trigonal Te (space group P3121), neutral F interstitial, 27-atom cell, from the pure elements by LDA (remark: doubtful: it includes the strain energy of another functional's geometry) -> E_form -2.0 eV
rhombohedral ordered GaP0.5As0.5 (space group #160) by PBEsol -> calculated largest spacing between adjacent energy levels near the Fermi level 0.947 eV, calculated highest occupied to lowest unoccupied eigenvalue gap 0.947 eV [experiment: GaP0.5As0.5 (alloy, F-43m): band gap 2.0 eV (300 K)]
Nb2W2SSe7 (space group P3m1), neutral Se vacancy (site 4 of 7), 48-atom cell, from the pure elements by r2SCAN (remark: doubtful: it includes the strain energy of another functional's geometry) -> E_form 2.1 eV
PtHgIn (space group P3m1), Ge substituting for In (site 3 of 3), 1 in 12 by PBEsol -> DOS within ~0.4 eV of E_F 0.370 states/eV per atom
monoclinic ordered In0.5Ga1.5O3 (space group #8), neutral O vacancy (site 3 of 6), 30-site supercell by PBE0@PBE -> calculated largest spacing between adjacent energy levels near the Fermi level 3.091 eV, calculated highest occupied to lowest unoccupied eigenvalue gap 3.091 eV [experiment: In0.5Ga1.5O3 (alloy): band gap 4.55 eV (film)]
monoclinic InGa5N6 (space group #6) by HSE06@PBE -> calculated largest spacing between adjacent energy levels near the Fermi level 2.031 eV, calculated highest occupied to lowest unoccupied eigenvalue gap 2.031 eV
trigonal HfO2 (space group #164), free-standing 2D crystal, 1L by PBE+D3(BJ) -> electron affinity (EA) 3.0 eV [experiment: HfO2 (phase not stated): electron affinity 2.7 eV]
GeSiO4 (space group P21), (001) surface, 21.4 Å film by PBE0@PBE -> electron affinity (EA) 4.7 eV
trigonal PtSb2 (space group #164), (10-10) facet, 6.9 Å slab by PBE -> work function 4.5 eV
orthorhombic ordered AlP0.75As0.25 (space group #38) by PBE -> calculated band gap E_g 1.4 eV
orthorhombic ScTaPt2 (space group #38) by PBEsol -> volume per atom 17 A^3/atom
monoclinic ordered Sc0.5In0.5N (space group #12), (010) facet, 6.5 Å slab by PBEsol -> electron affinity (EA) 4.1 eV
hexagonal TaWS2Se2 (space group #187), In replacing Ta, on 1 of 4 sublattice sites by PBE -> DOS within ~0.4 eV of E_F 0.264 states/eV per atom
triclinic Hf2TiVO8 (space group #2) by AM05 (remark: doubtful: it includes the strain energy of another functional's geometry) -> alloy formation enthalpy from the C2/m parent compounds Ti3VO8 and Hf3VO8 3.993 meV/atom
orthorhombic SnSi2CGe2 (space group #44), (100) facet, 5.6 Å slab by r2SCAN+rVV10 (remark: doubtful: it includes the strain energy of another functional's geometry) -> surface energy 1.4 J m-2
trigonal Cu6TeS2Se3 (space group #156) by r2SCAN -> DOS within ~0.4 eV of E_F 0.334 states/eV per atom